Calculations on a (11-20)-oriented ordered AlAs0.5Sb0.5 surface (P3m1, No. 156) (10.4 Å thick film) with HSE12 yield a calculated energy gap of 1.88 eV.

With PBEsol, we obtain for substitutional C on the N site (C_N) (site 5 of 7) in Hf5ZrVN7 (R3m, No. 160) (with 14.3% carbon) (remark: not the ground state; doubtful) a density of states within about 0.4 eV of the Fermi energy of 0.406 states/eV per atom.

Calculations on Sr2TiMnSe6 (P-3m1, No. 164) with PET-OMat-S (machine-learned potential) yield an average volume per atom of 24.6 Å³ per atom.

With r2SCAN+rVV10, we obtain for V substituting for Zr (4-fold site) in Zr5Ni4Al (P4/m) (1 in 15) (remark: doubtful: it includes the strain energy of another functional's geometry) a ΔE_sub of 0.78 eV.

With r2SCAN, we obtain for a (10-11)-oriented Ca4S3 surface (R-3m, No. 166) (6.8 Å thick film) a WF of 3.63 eV.

With r2SCAN+SOC, we obtain for a neutral Ag-on-Au antisite (next to 4 Ag and 8 Au) in Au2Ag (I41/amd) (24-atom cell) (remark: doubtful) a density of states within about 0.4 eV of the Fermi energy of 0.298 states/eV per atom.

Calculations on ordered WGe0.5Si1.5 (P21/m, No. 11) with r2SCAN yield a lattice parameter a of 4.563 Å, a unit-cell parameter b of 4.584 Å and a c-axis length of 7.930 Å.

With r2SCAN, we obtain for ordered Al0.5Ga0.5P0.5Sb0.5 (Pm, No. 6) an average distance from Ga to its 4 nearest neighbors of 2.518 Å and an average distance from Al to its 4 nearest neighbors of 2.522 Å.

With PBEsol, we obtain for a neutral Ta vacancy (next to 4 Co and 8 Ru) in Ta2Ru5Co (P4/mmm) (32-atom cell, from the pure elements) an E_form of 4.82 eV.

Calculations on substitutional Ga on the Ge site (GaGe) in Cu5Ge (R32, No. 155) (1-in-4 replacement) with rev-vdW-DF2 yield a density of states within about 0.4 eV of the Fermi energy of 0.279 states/eV per atom.

With HSE06, we obtain for TaNb3Ru4 (P4/mmm) a density of states within about 0.2 eV of the Fermi energy of 0.705 states/eV per atom.

With r2SCAN, we obtain for a neutral Pd vacancy in SrPdTe (P63/mmc) (24-atom cell) a mean radial shift ⟨Δr⟩ of the defect's first neighbours (negative if inward) of -0.064 Å and a maximum host-atom displacement of 0.064 Å.

With HSE06, we obtain for UCu2Ge2 (I4/mmm, No. 139) a net spin moment of 0.56 μB/atom. As measured, UCu2Ge2 (I4/mmm) has a saturation moment per atom of 0.348 μB (single crystal, 2 K, SQUID magnetometry).

Calculations on Pt3Ag2 (P-3m1) with HSE06 (remark: doubtful: it includes the strain energy of another functional's geometry) yield a ΔEf of -0.04 eV per atom.

With AM05, we obtain for Cu3Al (P63/mmc) a density of states within about 0.4 eV of the Fermi energy of 0.306 states/eV per atom.

With HSE06, we obtain for a (010)-oriented Hf2CoSi2 surface (C2/m, No. 12) (5.8 Å thick film) a density of states within about 0.2 eV of the Fermi energy of 0.549 states/eV per atom.

Calculations on substitutional Fe on the Co site (FeCo) in CoAuSn6 (R-3, No. 148) (1-in-4 replacement) with PBEsol (remark: doubtful) yield a density of states within about 0.4 eV of the Fermi energy of 0.555 states/eV per atom.

Calculations on YLuCl3F3 (Fmm2, No. 42) with r2SCAN yield a ΔEf of -3.44 eV per atom.

With rVV10, we obtain for a sheet of TaMo2S3Se3 (Cm) (1 layer) a cleaving energy of 0.49 J/m².

Calculations on a (100)-oriented Pd7BiTe2 surface (I4/mmm, No. 139) (4.3 Å thick film) with HSE06 (remark: doubtful) yield a WF of 4.38 eV.

With r2SCAN, we obtain for the neutral Au vacancy (VAu) in MgYAu2 (P4/mmm, No. 123) (32-atom supercell, elemental reference states) an E_form of 1.58 eV.

With LDA, we obtain for an ultrathin sheet of ordered ZrSe0.5Te1.5 (Pm, No. 6) (N = 2 layers) a density of states within about 0.2 eV of the Fermi energy of 0.227 states/eV per atom.

With HSEsol, we obtain for VCr7 (Cmmm, No. 65) a density of states within about 0.4 eV of the Fermi energy of 0.406 states/eV per atom.

With r2SCAN, we obtain for a (001)-oriented YZn3 surface (Pnma, No. 62) (14.9 Å thick film) a density of states within about 0.2 eV of the Fermi energy of 0.563 states/eV per atom.